Comparing methods with experiment: volume

### C16H2Br2F10N4 (P-1)
| source | value | notes |
|---|---|---|
| r²SCAN+D3(BJ) | 12.21 Å³/atom | calculated |
| PET-OMat-S+D3(BJ) (machine-learned potential) | 12.84 Å³/atom | calculated |
| rVV10 | 12.1 Å³/atom | calculated |
| HSE06+D3 | 12.74 Å³/atom | calculated |
| r²SCAN+D4 | 12.24 Å³/atom | calculated |
| vdW-DF2 | 12.56 Å³/atom | calculated |
| r²SCAN+rVV10 | 11.86 Å³/atom | calculated |
| expt. | 12.45 Å³/atom | 100 K, diffraction |

### L12 FeNi3 (Pm-3m)
| source | value | notes |
|---|---|---|
| HSE06 | 11.26 Å³/atom | calculated |
| r2SCAN | 10.85 Å³/atom | calculated |
| HISS | 11.22 Å³/atom | calculated |
| PBEsol | 10.61 Å³/atom | calculated |
| LDA | 10.25 Å³/atom | calculated |
| BEEF-vdW | 11.37 Å³/atom | calculated |
| HSE06+D3 | 10.81 Å³/atom | calculated |
| PBE0 | 11.25 Å³/atom | calculated |
| expt. | 11.14 Å³/atom | diffraction |

### C4H3O2N2I (P21)
| source | value | notes |
|---|---|---|
| r²SCAN+rVV10 | 12.38 Å³/atom | calculated |
| expt. | 12.92 Å³/atom | 298 K, diffraction |

### C8H5BF3IO4 (P-1)
| source | value | notes |
|---|---|---|
| r²SCAN+rVV10 | 11.26 Å³/atom | calculated |
| expt. | 12.29 Å³/atom | 298 K, diffraction |